First-principles data

r²SCAN+U run on orthorhombic sodium manganese dioxide finished: bulk elastic modulus = 104 GPa
DFT-HSE06 run on PbHfF8 [I-4m2] finished: calculated minimum direct band gap = 4.43 eV
DFT-r2SCAN run on HoPdAs [Pnma, no. 62] finished: enthalpy of formation = -1.32 eV atom⁻¹
DFT-HSE06 run on Ba₂BiNbO₆ [Fm3̄m, no. 225] finished: calculated band gap = 3.24 eV [measured: Ba2BiNbO6 (double perovskite, R-3): band gap 2.8 eV (film, 300 K, UV-vis-NIR absorption)]
DFT-r2SCAN run on ZrMnOs [Imma, no. 74] finished: shear modulus = 84 GPa, E = 217 GPa
DFT-r2SCAN run on Li₂GeIrO₆ [P222₁, no. 17] finished: maximum local magnetic moment = 0.89 Bohr magnetons, magnetisation μ_0M = 0.00 T, energy by which FM order is favored over the best competing order = -208 meV per magnetic atom
DFT-r2SCAN run on Li₂Nb₃O₃ [Cm, no. 8] finished: density = 6.00 g/cm³, energy above the convex hull of competing phases = 57 meV atom⁻¹, atomisation energy per atom = 5.80 eV atom⁻¹, DOS at the Fermi level = 0.26 per eV per atom
r²SCAN+rVV10 run on LaMg₂AsS₅ [P1̄, no. 2] finished: enthalpy of formation = -1.48 eV atom⁻¹
r²SCAN+rVV10 run on Rb4Pb3Sn [I-4] finished: density = 5.34 g/cm³, atomisation energy per atom = 2.37 eV atom⁻¹
r²SCAN+rVV10 run on Au₂SnMoS₆ [Imm2, no. 44] finished: net spin moment = 0.00 μ_B/atom
DFT-r2SCAN run on Y₂MoN₄ [Fddd, no. 70] finished: density = 5.28 g/cm³, energy above the convex hull of competing phases = -16 meV atom⁻¹, atomisation energy per atom = 6.09 eV atom⁻¹
r²SCAN+U run on Ni₂FeRuO₆ [R3, no. 146], (101̄7) face finished: surface energy γ = 1.34 J m⁻²
DFT-r2SCAN run on Li₂AcV₂O₆ [P4/mmm, no. 123] finished: mean atomic volume = 10.9 Å³/atom
DFT-r2SCAN run on Fe₃NiGe₄ [R3, no. 146], (112̄0) face finished: surface energy γ = 1.09 J m⁻²
r²SCAN+rVV10 run on Ta₃Sb₄ [I4̄3d, no. 220] finished: density = 11.41 g/cm³, energy above the convex hull of competing phases = 655 meV atom⁻¹, atomisation energy per atom = 4.73 eV atom⁻¹, DOS at the Fermi level = 1.09 per eV per atom
r²SCAN+rVV10 run on Cu2ZnSnO4 [P2/c] finished: net spin moment = 0.00 μ_B/atom
r²SCAN+rVV10 run on Cr₂RuSb₆ [Pnnm, no. 58] finished: maximum local magnetic moment = 2.97 Bohr magnetons, magnetisation μ_0M = 0.00 T, Fermi-level spin polarization magnitude = 0.00 %, energy by which FM order is favored over the best competing order = -76 meV per magnetic atom
derived from the RPA on the spins' coupling (on r²SCAN+U's orbitals) run on Sr₃Co₂O₅(OH)₂ [Amm2, no. 38] finished: E_FM − E_AFM for the lowest antiparallel configuration (RPA) = 374 meV per magnetic atom
DFT-r2SCAN run on Sc₂WNiOs₄B₂ [P4/mbm, no. 127] finished: calculated band gap = 0.00 eV
DFT-r2SCAN run on Fe₄Al₄Ge [P4/m, no. 83] finished: bulk elastic modulus = 98 GPa
the learned potential PET-MAD, at its own relaxed structure and not DFT's run on TaGa₂Ge₂ [Cmcm, no. 63] finished: volume after relaxation with a machine learning potential = 17.90 Å³/atom, MLFF-predicted E_form after MLFF relaxation = -0.026 eV atom⁻¹, machine-learned force field energy above the hull of competing phases at MLFF-optimised geometries = 154 meV atom⁻¹
DFT-r2SCAN run on MgGa2C2 [P-3m1] finished: net spin moment = 0.00 μ_B/atom
G0W0 from r²SCAN (with r²SCAN's spin-orbit coupling added) run on LaIrS₃ [Pnma, no. 62] finished: calculated G0W0+SOC direct band gap = 1.62 eV, lowest direct bandgap relative to the fundamental bandgap (one-shot GW with spin-orbit interaction) = 0.10 eV
r²SCAN+rVV10 run on Cr₂SiBi [P1̄, no. 2] finished: enthalpy of formation = -0.06 eV atom⁻¹